DFT results

Formula, Space group, Case, Theory, Volume [Å^3/atom], experiment
Au3AsSe3, R3c, -, DFT (r2SCAN), 24.3, -
hexagonal YNi2Ga, #194, -, PET-OMat-S (machine-learned potential), 16.4, -
tetragonal HgMg6Te7, #119, -, DFT (PBEsol), 33.6, -
double perovskite LiLa2RuO6, -, +2.4% (001) biaxial strain, SevenNet-l3i5 (machine-learned potential), 13.1, unstrained LiLa2RuO6 (P21/c): volume = 12.20 Å³/atom (diffraction)
monoclinic C14H24Ge2, #12, -, HSE06+D3, 10.0, -
orthorhombic Ba2RhPdSn4, #38, +3% (100) biaxial strain, DFT (r2SCAN), 28.1, -
BaCaNH, P63mc, +1.2% uniaxial strain along [0001], DFT (r2SCAN), 19.5, -
monoclinic KrF3, #14, external pressure of 1 GPa, rVV10, 15.6, -
KTlAu2I4, I222, -, hybrid DFT (HSE06), 41.8, -
cubic CsNaLaRuO6, #216, -, MACE-MPA-0 (machine-learned potential), 16.0, -
trigonal PbBeZn2Se4, #156, -, SCAN, 24.2, -
monoclinic Co3PdNi4, #12, +2% (100) biaxial strain, SevenNet-0 (machine-learned potential), 11.6, -
rhombohedral Pb8Si7C, #160, -, PET-OMat-S (machine-learned potential), 29.2, -
Sn3Si3C8, R3m, -, MACE-MPA-0 (machine-learned potential), 12.3, -
monoclinic ordered Ti0.5Zr0.5O2, #12, -1.5% axial strain in the [001] direction, PET-OMat-S (machine-learned potential), 13.6, -
Sb2SSeTe, C2/m, -2% biaxial strain in the (100) plane, rev-vdW-DF2, 27.6, -